Compound & Space group & Case & Functional & Result & experimental value \\
\hline
Mn₂TaWN₄ & Pmmn & - & r2SCAN & density ρ 10.81 g/cm³; E_hull (compound itself excluded from the hull) 42 meV atom⁻¹; cohesive energy 5.97 eV per atom; total DOS at the Fermi energy 0.32 per eV per atom & - \\
ZnSO₄ & Pnma & - & an optimally tuned hybrid with spin-orbit coupling & theoretical band gap 8.06 eV & - \\
CdBe₄Te₅ & I-4m2 & interstitial H (Hᵢ) & r2SCAN, against HSE06's band edges & E_C − E_D 1.82 eV; acceptor level position above E_v 0.68 eV; ionization energy of the deepest defect level, measured from the nearer band edge 0.68 eV; formation energy of H_i⁺ at the VBM relative to H₂ gas 1.43 eV & - \\
In₈Ga₃AlAs₁₂ & I-4 & temperature: 300, bands: hse06, carriers: electrons, doping: 19 & AMSET (r2SCAN's bands fitted to HSE06's, with spin-orbit coupling) & AMSET electron drift mobility at T = 300 K 7517 cm²/(V s); AMSET-calculated n-type mobility at 300 K along the axis with the second-highest mobility 7691 cm²/(V s); relative contribution of polar optical phonons to electron scattering in the pure crystal at 300 K 96 %; polar optical phonon scattering rate of electrons in the pure crystal at 300 K 4.7 per ps; electron mobility at n = 10¹⁹ cm⁻³ and 300 K (AMSET) 2218 cm²/(V s); AMSET n-type conductivity at 300 K for n = 10¹⁹ cm⁻³ 3554 S/cm & - \\
LaRuSnH & Pnma & - & r2SCAN & density ρ 8.13 g/cm³; E_hull (compound itself excluded from the hull) 71 meV atom⁻¹; cohesive energy 4.51 eV per atom; total DOS at the Fermi energy 0.56 per eV per atom & - \\
NbO₂ & P2₁/c & (110) slab & r2SCAN & ionization energy 4.36 eV & - \\
Ba₅Nb₁₆O₂₅ & I4/mmm & - & r2SCAN & density ρ 6.85 g/cm³; E_hull (compound itself excluded from the hull) 36 meV atom⁻¹; cohesive energy 6.66 eV per atom; total DOS at the Fermi energy 0.19 per eV per atom & - \\
CsLiZn₃Al₂Te₇ & P222₁ & - & HSE06+D3 & magnetic moment per atom 0.00 μ_B/atom & - \\
Tb₆Pt₄Sn₃ & I4/mcm & - & r2SCAN & E_hull (compound itself excluded from the hull) 61 meV atom⁻¹ & - \\
Hf₂In₂N & P-6m2 & - & r2SCAN & shear modulus G 54 GPa; Young modulus 139 GPa & - \\
NiPd₃Hg₂Al₃ & I4mm & - & r2SCAN & theoretical band gap 0.00 eV & - \\
PrPt₂ & Fd-3m & - & r2SCAN & bulk modulus B_0 164 GPa & - \\
Ti₅N₆ & C2/m & - & r2SCAN & bulk modulus B_0 254 GPa & - \\
BaY₂F₈ & C2/m & - & r2SCAN & E_ST (hole) 1.98 eV; self-trapped hole level depth 4.59 eV & - \\
ThMg2Ni9 & R-3m & - & r2SCAN & magnetic moment per atom 0.21 μ_B/atom & - \\
Ca2WTeO8 & P2 & - & r2SCAN & ΔH_f -2.39 eV per atom & - \\
Ca₂Sc₈Pt₉ & I4/mmm & - & r2SCAN & shear modulus G 36 GPa; Young modulus 96 GPa & - \\
Ni₅Cr₂O₈ & Immm & - & r2SCAN+U & density ρ 6.06 g/cm³ & - \\
Ta₂O₅ & I4₁/amd & - & an optimally tuned hybrid with spin-orbit coupling & theoretical band gap 4.31 eV & Ta2O5 (Amm2): band gap = 4.0 eV (powder, diffuse reflectance) \\
AuGa & Pnma & - & r2SCAN & magnetic moment per atom 0.00 μ_B/atom & - \\
Co₅NiPt₂ & P2/m & - & r2SCAN & shear modulus G 76 GPa; Young modulus 204 GPa & - \\
K₂C₆ON₈ & Fddd & - & r2SCAN & ΔH_f -0.30 eV per atom & - \\
SrCuSi & Immm & - & r2SCAN & magnetic moment per atom 0.00 μ_B/atom & - \\
Ga₃AsSe₃ & Cm & - & r2SCAN+rVV10 & shear modulus G 29 GPa; Young modulus 72 GPa & - \\
β-MoB₂ & - & - & r2SCAN & density ρ 7.14 g/cm³; E_hull (compound itself excluded from the hull) -51 meV atom⁻¹; cohesive energy 6.45 eV per atom; total DOS at the Fermi energy 0.30 per eV per atom & density = 7.12 g/cm³ (rhomb); MoB2 (phase not stated): cohesive energy = 446.1 kcal/mol (derived from formation enthalpy at 298 K) \\
Mg₄Ta₆Mo₆InGeC₉ & P1 & - & r2SCAN & density ρ 9.15 g/cm³; cohesive energy 6.42 eV per atom; total DOS at the Fermi energy 0.37 per eV per atom & - \\
Rb₂BaHfO₄ & P2/c & - & r2SCAN+rVV10 & magnetic moment per atom 0.00 μ_B/atom & - \\
BiIn₃Te₄ & I4/mmm & - & r2SCAN+rVV10 & volume per atom 31.0 Å³ per atom & - \\
Ta2W17Ir & P4/nmm & - & r2SCAN & magnetic moment per atom 0.00 μ_B/atom & - \\
Cu₂ReCl₆ & R-3 & - & r2SCAN+rVV10 & density ρ 4.58 g/cm³; E_hull (compound itself excluded from the hull) 27 meV atom⁻¹; cohesive energy 3.48 eV per atom & - \\
LaSc₁₈Hf₅N₂₄ & P-3m1 & - & r2SCAN & volume per atom 11.7 Å³ per atom & - \\
Li₂SrSiO₄ & Ama2 & - & HSE06 & theoretical band gap 6.62 eV & - \\